First-principles data

PdNi6CuIn4 (No. 25); PET-OMat-S (machine-learned potential); frequency of the lowest Γ-point optical mode (negative values denote imaginary frequencies) -29.46 cm^-1
HfGe2SiO8 (No. 5); MACE-MPA-0 (machine-learned potential); frequency of the lowest Γ-point optical mode (negative values denote imaginary frequencies) 50.11 cm^-1
AuSbS2 (No. 156); PET-MAD-S 1.6 (machine-learned potential); frequency of the lowest Γ-point optical mode (negative values denote imaginary frequencies) -77.41 cm^-1
Zr4CAs4 (No. 139); PBEsol; frequency of the lowest Γ-point optical mode (negative values denote imaginary frequencies) -70.19 cm^-1
natroxalate (NaCO2), +1% [010] uniaxial strain; PBEsol; frequency of the lowest Γ-point optical mode (negative values denote imaginary frequencies) 56.19 cm^-1; mean electronic dielectric constant ε∞ 2.357; zero-frequency electronic refractive index (directional average) 1.535; vs experimental value: unstrained NaCO2 (P21/c): refractive index = 1.592 (at 589 nm, greatest principal value)
LaAlO3 (I4/mcm); PBE; frequency of the lowest Γ-point optical mode (negative values denote imaginary frequencies) -47.62 cm^-1
WMo2Si6 (No. 21); PET-OMAD-S (machine-learned potential); frequency of the lowest Γ-point optical mode (negative values denote imaginary frequencies) 159.9 cm^-1
Na6PBi (No. 187); PET-OMAD-S (machine-learned potential); frequency of the lowest Γ-point optical mode (negative values denote imaginary frequencies) 55.56 cm^-1
L12 TiCo3 (Pm-3m); r2SCAN (remark: doubtful); frequency of the lowest Γ-point optical mode (negative values denote imaginary frequencies) 183.3 cm^-1
HfMoN2 (No. 187); PET-MAD-S 1.6 (machine-learned potential); frequency of the lowest Γ-point optical mode (negative values denote imaginary frequencies) 131.6 cm^-1
Ge2CO2 (I-4m2); PBE+D3(BJ); frequency of the lowest Γ-point optical mode (negative values denote imaginary frequencies) 161.5 cm^-1; mean electronic dielectric constant ε∞ 5.024
HZO (No. 7), ε_biax = +1% in the (010) plane; PBEsol; frequency of the lowest Γ-point optical mode (negative values denote imaginary frequencies) 99.39 cm^-1; mean electronic dielectric constant ε∞ 5.107; zero-frequency electronic refractive index (directional average) 2.260